Computed values

Ba3Ca3As2P4 (P-62m), neutral V_Ba center, 36-site supercell, all Δμ = 0 relative to the elemental phases
functional: r²SCAN
formation energy: 4.40 eV

In5AlN5As (P1), neutral V_In center (site 3 of 5), 24-site supercell, all Δμ = 0 relative to the elemental phases
functional: MACE-MPA-0 (machine-learned potential)
formation energy: 3.77 eV

BaCu2Si (P63/mmc)
functional: r²SCAN
formation energy: -0.30 eV/atom

In2Al4P5Sb (P3m1), neutral Al_i center, 36-site supercell, all Δμ = 0 relative to the elemental phases
functional: PBEsol
formation energy: 2.38 eV

ordered Hf0.5Ti0.5Si2(1 1 0) (F222), thickness t = 4.2 Å
functional: r²SCAN
density of states within about 0.2 eV of the Fermi level: 0.362 states/eV per atom

Ti3TaMo8 (Immm)
functional: EAM (force field)
remark: without LO-TO splitting
highest zone-center phonon frequency: 292 cm-1

MnFe2Ni3(0 1 0) (Amm2), thickness t = 3.4 Å
functional: HISS
remark: doubtful: it includes the strain energy of another functional's geometry
surface energy: 1.31 J/m2

LaZnSi(11-20) (P63/mmc), thickness t = 8.3 Å
functional: BLYP
work function: 2.65 eV

Y6Ir3Co2NiZn3 (Imm2)
functional: PET-OMat-S (machine-learned potential)
transverse speed of sound in a polycrystal: 1.984 km/s
elastic Debye temperature: 247.1 K

InGa4N5 (Imm2), C substituting for N (next to 2 Ga and 2 In), 1 in 15
functional: HSE06
lattice constant a: 3.218 Å
lattice constant b: 16.40 Å
lattice constant c: 4.620 Å
mean distance from the doped site to its 4 nearest neighbours: 2.080 Å
change in volume per atom: 0.671 %

rock-salt VN (Fm-3m)
functional: SCAN
density of states within about 0.4 eV of the Fermi level: 0.793 states/eV per atom

Ba2SnTiO6 (Fm-3m)
functional: LDA
remark: doubtful
hole mass (harmonic mean over directions): 1.037 m_e

1T-hafnium ditelluride, Ga_Hf center, 1 in every 9 substituted
functional: PET-OMat-S (machine-learned potential)
remark: doubtful: it includes the strain energy of another functional's geometry
substitution energy: 2.52 eV

BiSeBr (P63mc), sheet, 3 layers
functional: rev-vdW-DF2
theoretical smallest direct gap: 1.057 eV
lab value: BiSeBr (Pnma): smallest direct gap 1.54 eV (film, room-temperature photoluminescence peak)

Hg2SnGeAs2P2 (C2)
functional: r²SCAN
volume: 25.4 Å³/atom

Cs3KLi2Sb2 (Pm)
functional: PBEsol
formation energy: -0.47 eV/atom